Simulation summary

When the TiNiGa (10-10) surface (space group P-62m) (5.8 Å slab) is calculated with DFT (PBEsol), the mean distance to the nearest neighbour is 2.454 Å, the distance between the film's outermost nuclei is 4.290 Å and the shortest distance between two atoms is 2.396 Å.
When Hf2TaNb2N5 (space group Imm2) is calculated with r2SCAN meta-GGA, the energy of formation is -1.49 eV per atom.
When SrHF (space group F-43m) is calculated with PBE+D3(BJ), the volume is 16.5 Å³ per atom.
When a (0001)-oriented film of Ir2Ni (t_film ≈ 13 Å, surface ∥ parent {111}_cubic) is calculated with LDA (VWN), the net moment is 0.00 μB per atom.
We ran r2SCAN meta-GGA on the RuSeTe (100) surface (space group Pmn21) (3.9 Å slab) and found that its work function is 4.97 eV.
In experiments on YB2C2 (P4/mbm), the band gap is 0 eV (a metal, no gap). When YB2C2 (space group P4/mbm) is calculated with r2SCAN meta-GGA, the theoretical band gap is 0.00 eV.
We ran DFT-LDA on the Ga3Al2As3Sb2 (100) surface (space group I-4m2) (4.2 Å slab) (remark: doubtful: it includes the strain energy of another functional's geometry) and found that its surface energy is 0.64 J/m².
When In5Sn (space group C2/m) is calculated with DFT (PBEsol), the shortest distance between two atoms is 3.240 Å.
When a 2D form of 1T-TiSe2 (thickness of 5 layers) is calculated with PBE+D3(BJ), the density of states within about 0.2 eV of the Fermi level is 0.308 states/eV per atom.
We ran optB86b-vdW on a neutral v_Sn center in SnSi2CGe2 (space group P3m1) (24-site supercell) and found that its net spin moment of the cell is 0.001 μB and its largest spin moment on one atom is 0.000 μB.
We ran PET-MAD-S 1.6 (machine-learned potential) on Al2CS (space group R3m) and found that its elastic constant C11 is 192.7 GPa, its elastic constant C12 is 60.15 GPa, its elastic constant C13 is 24.05 GPa, its elastic constant C33 is 288.6 GPa and its elastic constant C44 is -15.84 GPa.
We ran DFT-LDA on a Sb_Se center (site 1 of 2) in 3R-GaSe (1-in-14 doping, with -1% equibiaxial strain parallel to (0001)) (remark: doubtful: it includes the strain energy of another functional's geometry) and found that its substitution energy is 1.86 eV.